First-principles data

GGA-PBEsol run on wurtzite zinc selenide (space group P6₃mc) (remark: doubtful) finished: mean clamped-ion dielectric constant = 7.315, directionally averaged long-wavelength refractive index = 2.705; vs lab value: ZnSe (F-43m): electronic permittivity = 5.9, refractive index = 2.4 (mean value)